First-principles data

Cu5 S7 Sn2 (C2) was studied in v2-sregTM, where its D(E) averaged from about 0.4 eV below to about 0.4 eV above EF equals 0.388 states/eV per atom.

MgIrF6 (R-3) was studied in r²SCAN+D3(BJ), where its highest spin moment of any atom equals 0.600 Bohr magnetons.

Ca2Al3GaTe8 (C2) was studied in hybrid DFT (HSE06), where its calculated band gap equals 2.79 eV.

Within DFT (PBEsol), InGaP2 (P3m1) (+1.5% biaxial strain in the (0001) plane) is found to have a mean atomic volume of 23.3 Å³/atom.

Au5 In2 Sn1 (I4/mmm) was studied in DFT (PBEsol), where its ΔEf equals -0.08 eV per atom.

tungsten carbide (WC) (P4/nmm) (+0.75% biaxial strain in the (100) plane) was studied in DFT (r2SCAN), where its mean atomic volume equals 10.6 Å³/atom. When unstrained WC (P-6m2) is measured, the volume is 10.32 Å³/atom (diffraction).

La4 Pd3 Rh1 (P-1) was studied in DFT (r2SCAN), where its D(E) averaged from about 0.4 eV below to about 0.4 eV above EF equals 0.684 states/eV per atom.

sulfur (S) (P3_221) (+3% biaxial strain in the (11-20) plane) was studied in TASK, where its hole eff. mass (directional harmonic avg.) equals 1.512 m_e.

Within OFR2, Mg3 Se2 Te1 (Immm) is found to have a mean atomic volume of 21.8 Å³/atom.

Within SCAN+rVV10, phosphorus (P) (R-3m) is found to have a mean atomic volume of 25.8 Å³/atom. Experimentally, P (Cmce) has a volume of 19.03 Å³/atom (293 K, diffraction).

Within DFT (LDA), Cd1 Hf1 O6 Sc2 (P-6m2) is found to have a D(E) averaged from about 0.2 eV below to about 0.2 eV above EF of 0.104 states/eV per atom.

IrB (Cmcm) (-1.5% biaxial strain in the (010) plane) was studied in PBEsol+D3(BJ)+SOC, where its mean atomic volume equals 10.5 Å³/atom.

Within r²SCAN+D3(BJ), Cl1 H2 La1 (R-3m) is found to have an electron effective mass m* of 2.50 m_e.

Mo3 Pt2 W3 (P-4m2) (-1.2% biaxial strain in the (001) plane) was studied in LAK, where its D(E) averaged from about 0.2 eV below to about 0.2 eV above EF equals 0.690 states/eV per atom.

Within AM05, Cu2 Ga1 Pt2 (R-3m) is found to have a calculated band gap of 0.00 eV.

Ca1 Pd1 Sn6 (P4/mmm) was studied in hybrid DFT (HSE06), where its calculated band gap equals 0.00 eV.